With HSE06+D3, we obtain for O1-NiO$_{2}$ (remark: doubtful: the k-points may have missed a band edge, or a crossing of bands) a calculated band-gap energy of 2.66 eV.
Calculations on hexagonal Fe$_{3}$Sn (P6$_{3}$/mmc) with GGA-PBEsol yield a calculated band-gap energy of 0.00 eV.
Calculations on cubic Y$_{2}$AuZn (Fm$\bar{3}$m) with GGA-PBEsol yield a calculated band-gap energy of 0.00 eV.
With HSE, we obtain for hexagonal CaCdPH (P6$_{3}$mc) a calculated band-gap energy of 1.89 eV.
Calculations on rhombohedral PbTl$_{2}$MoWO$_{8}$ (R3m) with HSE yield a calculated band-gap energy of 4.54 eV.
Calculations on NbO (Pm-3m) (-0.75% uniaxial strain along [111]) with rMGGAC yield a calculated band-gap energy of 0.00 eV. Experimentally, unstrained NbO (Pm-3m) has a band gap of 0 eV (a metal, no gap).
With HSE12s, we obtain for WGe2 (I4/mmm) (+1.2% biaxial strain in the (110) plane) a calculated band-gap energy of 0.00 eV.
Calculations on trigonal SrFe$_{2}$Se$_{6}$ (P$\bar{3}$1m) (under an applied pressure of 1 GPa) with GGA-PBEsol yield a calculated band-gap energy of 0.00 eV.
With MGGAC, we obtain for C2ClNO (P-1) (at 0.5 GPa) a calculated band-gap energy of 4.07 eV.
Calculations on bcc Ag (uniaxially strained by +2.4% along [001]) with HSE yield a calculated band-gap energy of 0.00 eV. Experimentally, unstrained Ag (Fm-3m) has a band gap of 0 eV (a metal, no gap).
Calculations on Mg2Cd6S5Se3 (P3m1) with r2SCANh yield a calculated band-gap energy of 1.96 eV.
With evGW0@r2SCAN, we obtain for Hg2ZnSSe2 (Cmc21) a calculated band-gap energy of 0.59 eV.
With LDA, we obtain for monoclinic LiIn$_{2}$S$_{3}$I (Cm) (lattice fixed to that of LiIn$_{2}$Se$_{3}$I) a calculated band-gap energy of 1.10 eV.
With r²SCAN, we obtain for Pb5HgS6 (C2/m) (-1.6% biaxial strain in the (001) plane) a calculated band-gap energy of 0.66 eV.
Calculations on LiNbO3-type ZnTiO$_{3}$ (R3c) ([0001]–[1$\bar{1}$00] shear strain: +2.25%) with B1WC yield a calculated band-gap energy of 4.41 eV. In the lab, unstrained ZnTiO3 (R-3) shows a band gap of 3.1 eV.
Calculations on H-type La$_{2}$Si$_{2}$O$_{7}$ (uniaxially strained by +1.5% along [010]) with DD-RSH-CAM yield a calculated band-gap energy of 8.55 eV.
With MS-B86bl, we obtain for hexagonal Sc$_{3}$RuIr$_{2}$Ga$_{3}$ (P$\bar{6}$2m) a calculated band-gap energy of 0.00 eV.
Calculations on monoclinic PNO$_{2}$Cl$_{6}$ (C2/m) with r2SCAN+D3(BJ) yield a calculated band-gap energy of 1.03 eV.
Calculations on monoclinic Al$_{2}$TaC$_{2}$ (C2/c) with GGA-PBEsol yield a calculated band-gap energy of 0.00 eV.
Calculations on zircon-type ScVO$_{4}$ with HSE yield a calculated band-gap energy of 4.24 eV. Experimentally, it has an optical gap of 3.49 eV (77 K, lowest band of the luminescence excitation spectrum).
With DD-RSH-CAM, we obtain for chalcopyrite CuBSe$_{2}$ (under an applied pressure of 3 GPa) a calculated band-gap energy of 2.53 eV.
With r²SCAN, we obtain for orthorhombic Li$_{5}$AgCu (Imm2) a calculated band-gap energy of 0.00 eV.
With DD-RSH-CAM, we obtain for tetragonal ZnSe (P4$_{2}$/mnm) ((100) plane strained biaxially by +1.5%, remaining dimensions unchanged) a calculated band-gap energy of 2.74 eV. Measurements on unstrained ZnSe (F-43m) find a band gap of 2.58 eV (298 K, direct).
Calculations on tetragonal PtNi$_{4}$ (I4/m) (+2.4% biaxial strain parallel to (001)) with LDA yield a calculated band-gap energy of 0.00 eV.